Simulation summary

TiTa3B8 (No. 191) by r²SCAN → net magnetic moment μ 0.0 μB/atom
V2B2C (No. 166) by GGA-PBEsol → net magnetic moment μ 0.0 μB/atom
VW7 (No. 229) by r²SCAN+rVV10 → net magnetic moment μ 0.0 μB/atom
Zr4AlC3 (No. 194) by r²SCAN+rVV10 → net magnetic moment μ 0.0 μB/atom
LaNdO2(O2) (No. 8) by r²SCAN (remark: 4f moments left out) → net magnetic moment μ 0.0 μB/atom
BaSrHgGe (No. 74) by r²SCAN → net magnetic moment μ 0.0 μB/atom
VOF3 (I41/a) by r²SCAN → net magnetic moment μ 0.0 μB/atom
AlBO3 (No. 12) by r²SCAN → net magnetic moment μ 0.0 μB/atom
ZrNb13N (P4/mmm) by r²SCAN → net magnetic moment μ 0.0 μB/atom
LiInGeO4 (No. 62) by HSE → net magnetic moment μ 0.0 μB/atom
Na2CaNb3N6 (C2/m) by GGA-PBEsol → net magnetic moment μ 0.0 μB/atom
Be2SiS4 (No. 111) by r²SCAN+rVV10 → net magnetic moment μ 0.0 μB/atom
CoGe (No. 189) by GGA-PBEsol → net magnetic moment μ 0.0 μB/atom
L12 ZrIr3 by r²SCAN+rVV10 → net magnetic moment μ 0.0 μB/atom
EuZnIn (No. 62) by r²SCAN → net magnetic moment μ 0.0 μB/atom; vs expt.: EuZnIn (alloy, Imma): saturation moment per atom = 2.333 μB (in a saturating field, 5 K, magnetisation)
TbInF4 (Pmc21) by r²SCAN (remark: 4f moments left out) → net magnetic moment μ 0.0 μB/atom
Ba3Ru2O10 (Cm) by r²SCAN (remark: the magnetic order is undecided) → net magnetic moment μ 0.1 μB/atom
CdO (No. 225) by r²SCAN+rVV10 → net magnetic moment μ 0.0 μB/atom
PbSb3OSe3SF (No. 12) by HSE06+D3 → net magnetic moment μ 0.0 μB/atom
TlAsSe2 (No. 9) by r²SCAN+rVV10 → net magnetic moment μ 0.0 μB/atom
DyZnGa (No. 187) by r²SCAN (remark: 4f moments left out) → net magnetic moment μ 0.0 μB/atom
Sc4Nb5C4N5 (No. 186) by r²SCAN → net magnetic moment μ 0.0 μB/atom
K2AgAu (No. 63) by r²SCAN+rVV10 → net magnetic moment μ 0.0 μB/atom
Ta3V2Ir5Ge5 (No. 119) by r²SCAN → net magnetic moment μ 0.0 μB/atom
NiReO4 (No. 13) by r²SCAN → net magnetic moment μ 0.2 μB/atom
V2WO8 (Pmmn) by r²SCAN+rVV10 → net magnetic moment μ 0.0 μB/atom
Ga4Si3P4N12 (P-43n) by r²SCAN → net magnetic moment μ 0.0 μB/atom
Ca3Al2O6 (No. 139) by r²SCAN+rVV10 → net magnetic moment μ 0.0 μB/atom
ScMg2Ti4C2 (No. 166) by r²SCAN (remark: the magnetic order is undecided) → net magnetic moment μ 0.0 μB/atom
ZrNbCu (No. 129) by r²SCAN → net magnetic moment μ 0.0 μB/atom
Cs5Ga2 (No. 123) by r²SCAN (remark: the magnetic order is undecided) → net magnetic moment μ 0.1 μB/atom
Ca11Bi2O11 (No. 12) by rev-vdW-DF2 → net magnetic moment μ 0.0 μB/atom